NbInF₆ (Fm3̄m); DFT-PBEsol; lowest zone-center optical phonon frequency (negative if imaginary): -30.56 cm-1; average ε∞: 2.192; directionally averaged long-wavelength refractive index: 1.481; birefringence (ne − no): 0.000
LaMn2Ge2N (Cmmm), +1% biaxial strain in the (001) plane; DFT-HSE06 (remark: doubtful: this method may have relaxed the cell to another structure than the given one); DOS within ~0.4 eV of EF: 0.308 states/eV per atom; degree of spin polarisation around EF: 12.14 %; maximum atom-resolved spin moment: 4.104 μB; strain energy Es: -8.327 meV per atom; mean biaxial stress (tension positive): 0.914 GPa
silver arsenide (Ag₃As) (Pmmn); MACE-MPA-0 (machine-learned potential); ΔEf: 0.1 eV atom⁻¹
Mg3AlGaSe6 (R3m), +3% uniaxial strain along [1-100]; rVV10; calculated band gap: 0.0 eV
Cu2Bi2O2SSe (P4mm); rVV10; ΔEf: -0.8 eV atom⁻¹
delta-SnAu (P6₃/mmc), +0.5% strain applied along the [0001] axis; GAM; lowest zone-center optical phonon frequency (negative if imaginary): 49.09 cm-1
NbAg₃S₄ (I4̄3m); DD-r2SCANH+SOC; calculated band gap: 1.9 eV
CaMo2O4 (Cmcm); PET-OMat-S (machine-learned potential) (remark: doubtful: it relaxed to a cell whose proportions differ from the given one's by over 8%); volume per atom: 13 Å3/atom
BaIrGa2 (R-3m); DFT-PBEsol; Debye temperature derived from elastic moduli: 220.8 K
Pb₂Sn₂SSe₂Te (Pmm2); rev-vdW-DF2; ΔEf: -0.5 eV atom⁻¹
Pt₂HfS₆ (R3̄); vdW-DF3-opt2; ΔEf: -0.8 eV atom⁻¹
Ga₂B₄As₃Sb₃ (P3m1), (0001) plane strained biaxially by -1%; PET-OMat-S (machine-learned potential) (remark: without LO-TO splitting); highest optical phonon frequency at Γ: 640 cm-1
AlGa₂Zr (I4̄m2); DFT-PBEsol; DOS within ~0.2 eV of EF: 0.289 states/eV per atom; average Fermi velocity: 7.045 10⁵ m/s; G_VRH: 83.00 GPa; VRH-averaged elastic modulus E: 199.4 GPa; elastic stiffness constant C11: 196.3 GPa; elastic stiffness constant C12: 105.1 GPa
CmCo₂ (Fd3̄m); DFT-PBEsol (remark: not the ground state); ΔEf: -0.2 eV atom⁻¹
TiBaN₂ (I4̄2d); DFT-PBEsol; ΔEf: -1.3 eV atom⁻¹
KPF6 (R-3); DFT-r2SCAN (remark: without LO-TO splitting); highest optical phonon frequency at Γ: 805 cm-1
Cs2NaFeCl6 double perovskite (Fm-3m), +0.75% shear strain between [001] and [110]; DFT (LDA); magnetic moment: 0.5 Bohr magnetons per atom
RbNaAuAs (Ama2); r2SCAN+D4; hole effective mass mh* harmonically averaged over directions: 0.798 m_0
HgCd₃S₃Se (P3m1); DFT-PBEsol; hole effective mass mh* harmonically averaged over directions: 0.147 m_0; G_VRH: 16.25 GPa; VRH-averaged elastic modulus E: 44.60 GPa; elastic stiffness constant C11: 81.43 GPa; elastic stiffness constant C12: 49.91 GPa
SbNO (Cc); SCAN+rVV10; calculated smallest valence-to-conduction band gap at the same k-point: 1.995 eV
Cs2Ga2BrCl5 (P1), +1% biaxial strain in the (001) plane; HSE12s; calculated smallest valence-to-conduction band gap at the same k-point: 4.857 eV
Y₂C₃N₆ (C2/m), (001) plane strained biaxially by -2.4%; DFT-HSE06; calculated band gap: 3.5 eV
Mg₂NiRh (P4/mmm); DFT-HSE06; calculated band gap: 0.0 eV
tantalum phosphide (TaP) (I4₁md), -1.6% strain applied along the [110] axis; DFT (LDA); calculated band gap: 0.0 eV [experimental value: unstrained TaP (I41md): band gap = 0 eV (metallic, no gap)]
ZnLa₂BaO₅ (I4/mcm); DFT-r2SCAN; average ε∞: 4.453; directionally averaged long-wavelength refractive index: 2.110; birefringence (ne − no): -0.029
InAlGa₂P₄ (Amm2); DFT-HSE06 (remark: without LO-TO splitting); highest optical phonon frequency at Γ: 419 cm-1
Zn₄MgSe₂Te₃ (I4̄m2), -2.4% strain applied along the [001] axis; PBEsol+U; calculated band gap: 1.2 eV
NbTi₃C₂N₂ (Pmm2); DFT-HSE06; calculated band gap: 0.0 eV
TiZrSe₂Te₂ (P3m1); r2SCAN+rVV10; DOS within ~0.2 eV of EF: 0.298 states/eV per atom
AlRh₂W (P4/mmm); PBEsol+SOC; DOS within ~0.2 eV of EF: 0.307 states/eV per atom; average Fermi velocity: 5.984 10⁵ m/s
barium aluminum tantalate (Ba₂AlTaO₆) (Fm3̄m); r2SCAN+rVV10; volume per atom: 13 Å3/atom
Rb5AuO2Te (P4/mmm), on the lattice of Rb5AgO2Te; DFT-HSE06; mean distance to the closest neighbouring atom: 2.670 Å; average distance from the Au site to its 2 nearest neighbors: 2.002 Å